[DFT (PBEsol)] cubic RbBH4 (F-43m): formation energy = -0.4 eV atom⁻¹ [lab value: RbBH4 (Fm-3m): formation enthalpy -59 kcal/mol, or -0.426 eV/atom]
[revPBE] orthorhombic GaLiSe2: formation energy = -0.9 eV atom⁻¹
[PBE0] rock-salt NNb: formation energy = -1.0 eV atom⁻¹ [lab value: NNb (hexagonal): formation enthalpy -56.8 kcal/mol]
[BEEF-vdW] B1 FK: formation energy = -2.9 eV atom⁻¹ [lab value: formation enthalpy -576.27 kJ/mol (298 K)]
[r2SCAN-L] marcasite-type P2Ru (Pnnm, no. 58): formation energy = -0.6 eV atom⁻¹
[r2SCAN meta-GGA] rhombohedral Sb2Te3: formation energy = -0.1 eV atom⁻¹ [lab value: formation enthalpy -56.5 kJ/mol (rhombohedral, 298 K)]
[HSEsol] AuGa2 (Fm-3m, no. 225): formation energy = -0.2 eV atom⁻¹
[BLYP] beryllonite (BeNaO4P): formation energy = -2.5 eV atom⁻¹
[DFT (PBEsol)] half-Heusler BiLaPd: formation energy = -1.0 eV atom⁻¹
[DFT (PBEsol)] F5Mo (C2/m, no. 12) (remark: it relaxed far from the starting structure): formation energy = -2.5 eV atom⁻¹ [lab value: formation enthalpy -1387 kJ/mol (alkaline hydrolysis calorimetry)]
[r2SCAN-L] defect chalcopyrite ZnGa2S4 (I-4): formation energy = -0.9 eV atom⁻¹
[revTPSS] NaCl-type LaS: formation energy = -2.3 eV atom⁻¹ [lab value: formation enthalpy -456 kJ/mol, or -2.363 eV/atom (298 K)]
[RPBE] Al5Co2 (P63/mmc, no. 194): formation energy = -0.4 eV atom⁻¹ [lab value: formation enthalpy -70 kcal/mol (hexagonal)]
[HSEsol] Co2MnGe (Fm-3m): formation energy = -0.2 eV atom⁻¹ [lab value: formation enthalpy -127 kJ/mol (give or take 0.031, at 298 K, by direct synthesis calorimetry)]
[r2SCAN meta-GGA] β-GaS: formation energy = -0.8 eV atom⁻¹ [lab value: formation enthalpy -194.1 kJ/mol (298 K)]
[PBE0] beta-Ga2Se3 (Cc): formation energy = -0.7 eV atom⁻¹ [lab value: Ga2Se3 (phase not stated): formation enthalpy -406 kJ/mol]
[r2SCAN+D4] AuSi3Sr (I4mm, no. 107): formation energy = -0.4 eV atom⁻¹
[r2SCAN+rVV10] skutterudite CeRu4Sb12: formation energy = -0.4 eV atom⁻¹
[LAK] In2Na2S6Si (Cc, no. 9): formation energy = -1.1 eV atom⁻¹
[r2SCAN0] CdI2-type I2Mg: formation energy = -1.3 eV atom⁻¹ [lab value: formation enthalpy -86 kcal/mol (298 K)]
[revPBE+D3] kyawthuite (BiO4Sb): formation energy = -1.4 eV atom⁻¹
[B3LYP] BiClCu3O8Se2 francisite: formation energy = -0.9 eV atom⁻¹
[revPBE+D3] Cu6La4MnS10 (P-1, no. 2) (remark: D3 may have made this false): formation energy = -1.3 eV atom⁻¹
[vdW-DF-cx] spherocobaltite (CCoO3): formation energy = -1.1 eV atom⁻¹ [lab value: formation enthalpy -716 kJ/mol (hexagonal)]